Calculated properties

## CoPd4Zn (space group P4/mmm), at 12 GPa
DFT (LDA) results
density of electronic states g(E) within roughly 0.2 eV on either side of the Fermi level: 0.717 states/eV per atom
electron spin polarization in an energy window around E<sub>F</sub>: -48.91 %
largest local magnetic moment (spin contribution): 1.944 Bohr magnetons
MAE per atom (> 0 for easy axis): -0.058 meV/atom
K<sub>u</sub>: -0.733 MJ/m³
orbital magnetic moment of the most magnetic element: 0.069 Bohr magnetons

## FeCd<sub>2</sub>Al<sub>3</sub>Ga<sub>3</sub> (space group P-62m)
DFT (r2SCAN) results
remark: doubtful
E<sub>form</sub>: 0.10 eV per atom

## AgBGeS<sub>4</sub> (space group I-4)
DFT (PBEsol) results
electron effective mass m*: 0.38 m_0

## carbon disulfide (space group P4<sub>2</sub>/mnm)
DFT (LDA) results
remark: without LO-TO splitting
highest-frequency Γ mode without LO–TO splitting: 1520 1/cm
measured: CS2 (Cmce): highest zone-centre phonon = 1530 cm⁻¹ (ATR infrared)

## CoZnAl<sub>2</sub> (space group Cmcm)
HSE03 results
total magnetic moment per atom: 0.21 Bohr magnetons per atom

## C<sub>4</sub>H<sub>5</sub>NO<sub>3</sub> (space group P2<sub>1</sub>2<sub>1</sub>2<sub>1</sub>), at 3 gigapascals
GW (G0W0@r2SCAN) results
calculated band gap: 7.12 eV

## FeGa<sub>6</sub>Ge<sub>2</sub> (space group P-62m)
DFT (PBEsol) results
remark: without LO-TO splitting
highest-frequency Γ mode without LO–TO splitting: 253 1/cm

## TiV<sub>2</sub>Ga<sub>3</sub> (space group Cmmm)
DFT (PBEsol) results
density of electronic states g(E) within roughly 0.2 eV on either side of the Fermi level: 0.521 states/eV per atom
Voigt–Reuss–Hill shear modulus: 77.77 GPa
Young's modulus (Voigt–Reuss–Hill average): 199.2 GPa
VRH Poisson's ratio: 0.281
longitudinal wave speed c<sub>L</sub> in a polycrystal: 5.993 km s⁻¹
shear sound speed (polycrystalline): 3.310 km s⁻¹

## Ti<sub>2</sub>PtAl<sub>3</sub> (space group P6<sub>3</sub>/mmc)
DFT (PBEsol) results
E<sub>form</sub>: -0.68 eV per atom

## Mn5Fe (space group Cm), +1.6% biaxial strain in the (100) plane
HSEsol results
density of electronic states g(E) within roughly 0.2 eV on either side of the Fermi level: 0.822 states/eV per atom

## InB<sub>3</sub>NP<sub>3</sub> (space group Pm)
SOGGA results
spectral reflectance at 589 nm: 37.93 %
real part of the complex refractive index at 193 nm: 1.552
extinction coefficient κ (λ = 193 nm): 2.275

## AgBa2Fe2N3 (space group Cc)
DFT (LDA) results
calculated band gap: 0.00 eV

## Ti<sub>4</sub>W<sub>5</sub> (space group I4/mmm), +2.4% uniaxial strain parallel to [100]
DFT (PBEsol) results
density of electronic states g(E) within roughly 0.2 eV on either side of the Fermi level: 1.236 states/eV per atom
strain-induced change in total energy: 5.073 meV/atom
σ (uniaxial, tension positive): 4.401 GPa

## lutetium polonide (space group P6<sub>3</sub>/mmc)
hybrid DFT (HSE06) results
remark: without LO-TO splitting
highest-frequency Γ mode without LO–TO splitting: 121 1/cm

## α-iron, (110)-plane biaxial strain: +2%
DFT (PBEsol) results
orbital magnetic moment of the most magnetic element: 0.047 Bohr magnetons
average of the two in-plane principal stresses (tension taken as positive): 6.778 GPa

## Mg<sub>2</sub>Hg<sub>2</sub>S<sub>3</sub>Te (space group Pmmm)
DFT (LDA) results
remark: doubtful: it includes the strain energy of another functional's geometry
E<sub>form</sub>: -0.89 eV per atom